PBE+D3(BJ) run on WMoSeTe3 (space group P3m1) finished: formation energy from the elements = -0.27 eV per atom
PET-OMAD-S (machine-learned potential) run on Li2BiNbO6 (space group R3) finished: Voigt–Reuss–Hill shear modulus = 70.57 GPa, aggregate Young's modulus Y (VRH) = 173.5 GPa, c11 = 183.4 GPa, c12 = 42.78 GPa, c13 = 77.45 GPa, c33 = 212.5 GPa
PBE run on HoFe4In6 (space group I-42m) finished: mean atomic volume = 20.6 Å^3/atom
rSCAN run on Ga3Al3P5As (space group P3m1) finished: CBM effective mass = 0.32 mₑ
PBE run on Sr2ZrRuO6 (space group C2/m), +2% uniaxial strain along [100] finished: average DOS within approximately ±0.2 eV of the Fermi level = 0.281 states/eV per atom, DOS spin polarization near E_F = -99.35 %, highest spin magnetic moment among all atomic sites = 1.095 μ_B, ΔE vs. the undeformed cell = 2.944 meV/atom, axial stress under uniaxial loading (tensile positive) = 3.645 GPa
SevenNet-l3i5 (machine-learned potential) run on NaLiTa2O6 (space group R32) finished: c44 = 75.62 GPa
PBEsol run on Sn3STe2 (space group P-3m1), +2% strain applied along the [0001] axis finished: unit cell dimension a = 4.300 Å, unit cell dimension c = 10.70 Å, density = 6.233 g/cm3, average nearest-neighbor distance ⟨d_NN⟩ = 3.024 Å, smallest first-neighbour distance of tin = 2.915 Å, maximum first-shell Sn–neighbour separation r_max = 3.136 Å
HSE06@PBE run on Al2BN3 (space group P63mc), at 12 GPa finished: calculated minimum direct band gap = 6.500 eV
LDA run on B1 ScN (remark: without LO-TO splitting) finished: highest optical phonon frequency at Γ = 317 1/cm [measured: ScN (Fm-3m): highest zone-centre phonon 340.7 cm⁻¹ (film, spectroscopic ellipsometry)]
PBE run on LaAu3SiAl (space group P2/m), -4.5% uniaxial strain along [100], other dimensions held finished: average nearest-neighbor distance ⟨d_NN⟩ = 2.731 Å, smallest first-neighbour distance of lanthanum = 3.125 Å, maximum first-shell La–neighbour separation r_max = 3.608 Å
PBEsol run on CeSb (space group Fm-3m) finished: average electron speed at the Fermi level = 0.715 10⁵ m/s, highest spin magnetic moment among all atomic sites = 0.692 μ_B [measured: ordered moment 2.06 μB (NaCl structure, for Ce)]
LDA run on AlP2N3 (space group P3m1) finished: average DOS within approximately ±0.4 eV of the Fermi level = 0.132 states/eV per atom
PBE+D3 run on Al4TeSeS2 (space group P3m1) finished: mean atomic volume = 24.9 Å^3/atom
PBE run on Ti6V13Ga7 (space group R-3m) finished: highest spin magnetic moment among all atomic sites = 0.000 μ_B
LDA run on TlSbPF (space group R3m), -0.75% strain applied along the [1-100] axis (remark: doubtful: it relaxed to a cell whose proportions differ from the given one's by over 8%) finished: mean atomic volume = 21.5 Å^3/atom
rev-vdW-DF2 run on MoSeTe (space group P-6m2), (0001) biaxial strain, ε = +1% (remark: without LO-TO splitting) finished: highest optical phonon frequency at Γ = 326 1/cm
r2SCAN run on LiCaGa (space group P-6m2), (0001) biaxial strain, ε = -1.6% finished: unit cell dimension a = 4.733 Å, unit cell dimension c = 10.55 Å, density = 2.842 g/cm3, average nearest-neighbor distance ⟨d_NN⟩ = 2.894 Å, smallest first-neighbour distance of lithium = 2.732 Å, maximum first-shell Li–neighbour separation r_max = 2.748 Å
PBE run on Mn2CoBGe (space group I4/mcm) finished: formation energy from the elements = -0.06 eV per atom
MACE-MPA-0 (machine-learned potential) run on TlGaSeTe (space group Fmmm) finished: mean atomic volume = 30.7 Å^3/atom
LDA run on Ge2SbGaTe5 (space group P3m1), (0001) biaxial strain, ε = -2.4% (remark: doubtful) finished: average DOS within approximately ±0.2 eV of the Fermi level = 0.333 states/eV per atom
LDA run on MgZnO2 (space group P-4m2), (001) biaxial strain, ε = -3% finished: ΔE vs. the undeformed cell = 7.343 meV/atom, average of the two in-plane principal stresses (tension taken as positive) = -3.475 GPa
PET-MAD-S 1.6 (machine-learned potential) run on PdHgP4 (space group Pc) finished: Voigt–Reuss–Hill shear modulus = 27.80 GPa, aggregate Young's modulus Y (VRH) = 74.38 GPa, Hill-averaged Poisson ratio = 0.338, polycrystalline longitudinal sound velocity = 4.193 km s⁻¹, transverse acoustic velocity v_T in polycrystalline form = 2.075 km s⁻¹, θ_D from the mean sound velocity = 262.3 K
PBE run on Mn3Se2 (space group P4mm), +6.75% shear strain between [100] and [001] finished: average DOS within approximately ±0.2 eV of the Fermi level = 0.727 states/eV per atom, DOS spin polarization near E_F = -26.76 %, highest spin magnetic moment among all atomic sites = 2.438 μ_B
PET-MAD-S 1.6 (machine-learned potential) run on TiTaNb2N4 (space group P3m1) finished: Voigt–Reuss–Hill shear modulus = 217.3 GPa, aggregate Young's modulus Y (VRH) = 507.9 GPa, c11 = 527.1 GPa, c12 = 114.8 GPa, c13 = 84.25 GPa, c33 = 690.9 GPa
PBE run on cubic CsGeI3 (space group Pm-3m) (remark: doubtful: it includes the strain energy of another functional's geometry) finished: formation energy from the elements = -0.95 eV per atom
PET-MAD-S 1.6 (machine-learned potential) run on TiWCN (space group R3m) finished: c44 = 170.8 GPa, Hill-averaged Poisson ratio = 0.277, polycrystalline longitudinal sound velocity = 6.480 km s⁻¹, transverse acoustic velocity v_T in polycrystalline form = 3.597 km s⁻¹, θ_D from the mean sound velocity = 552.1 K
LDA run on LaPO4 (space group Cmcm) finished: formation energy from the elements = -3.11 eV per atom [measured: LaPO4 (P21/c): formation enthalpy -1994 kJ/mol (powder, 298 K, oxide melt solution calorimetry)]
LDA run on CaCd (space group R-3m) finished: average DOS within approximately ±0.2 eV of the Fermi level = 0.857 states/eV per atom
PBEsol run on ZrGe (space group Fm-3m) finished: mean atomic volume = 20.0 Å^3/atom
r2SCAN run on TiWAl6 (space group C2/m), +3% strain applied along the [010] axis finished: average DOS within approximately ±0.2 eV of the Fermi level = 0.239 states/eV per atom, ΔE vs. the undeformed cell = 8.241 meV/atom, axial stress under uniaxial loading (tensile positive) = 5.842 GPa
PBEsol run on Mn2ZnTe3 (space group P-3m1), -1% uniaxial strain along [0001] finished: mean atomic volume = 21.8 Å^3/atom
HSE06 run on Ca2VN3 (space group C2/c), (001) biaxial strain, ε = +1.5% finished: calculated minimum direct band gap = 2.860 eV